Calculated properties

Cu2AlInO4 [R-3m], on the lattice of Cu2InGaO4 / r2SCAN+D3(BJ)-ATM / calculated smallest direct gap: 1.452 eV
cubic K9NTe3 [Pm-3m, cubic] / DFT-PBEsol / crystallographic density Dx: 2.662 g/cm3 / mean distance to the closest neighbouring atom: 3.120 Å / lattice parameter a: 7.759 Å / average distance from the K site to the atoms in its nearest-neighbour shell: 3.502 Å
tetragonal Ti2Zr2O [P4/mmm, tetragonal], +1.6% (110) biaxial strain / MACE-MPA-0 (machine-learned potential) / strain energy per atom: 5.972 meV per atom / mean in-plane stress (negative in compression): 3.508 GPa
monoclinic SbAs3Te6 [P21/m, monoclinic], +3.6% (001) biaxial strain / TM / harmonic average of the effective mass of holes over crystal directions: 0.465 m_0
alpha′-Ag3In [Pm-3m, cubic], uniaxial strain ∥ [110]: -1.2% / DFT-PBEsol / density of electronic states g(E) within roughly 0.2 eV on either side of the Fermi level: 0.286 states/eV per atom / average band velocity magnitude at EF: 12.47 10⁵ m/s / strain energy per atom: 0.853 meV per atom / tension-positive uniaxial stress: -1.047 GPa
rhombohedral Ti3Te4 [R-3m, rhombohedral] / r2SCAN+rVV10 / density of electronic states g(E) within roughly 0.2 eV on either side of the Fermi level: 0.807 states/eV per atom
vacancy-ordered double perovskite Cs2SnCl6 [Fm-3m, cubic] / WC / atomic volume: 29 Å3/atom [experimental value: volume 30.97 Å³/atom (diffraction)]
rhombohedral W4Te3 [R-3m, rhombohedral] / r2SCAN+D3(BJ) / crystallographic density Dx: 13.43 g/cm3 / mean distance to the closest neighbouring atom: 2.695 Å / lattice parameter a: 3.230 Å / lattice constant c: 91.81 Å / average distance from the W site to the atoms in its nearest-neighbour shell: 2.715 Å
rhombohedral Y4HfZr3O14 [R-3m, rhombohedral], +3% (0001) biaxial strain / PET-OMat-S (machine-learned potential) / strain energy per atom: 20.71 meV per atom / mean in-plane stress (negative in compression): 7.899 GPa
trigonal NbPt4SSe9 [P3m1, trigonal] / r2SCAN+rVV10 / ΔEf: -0.6 eV per atom
In3AlP2Sb2 [P3m1] / PET-OMAD-S (machine-learned potential) / atomic volume: 28 Å3/atom
monoclinic C6H9N3O2 [P21, monoclinic] / DFT (LDA) / harmonic average of the effective mass of holes over crystal directions: 3.266 m_0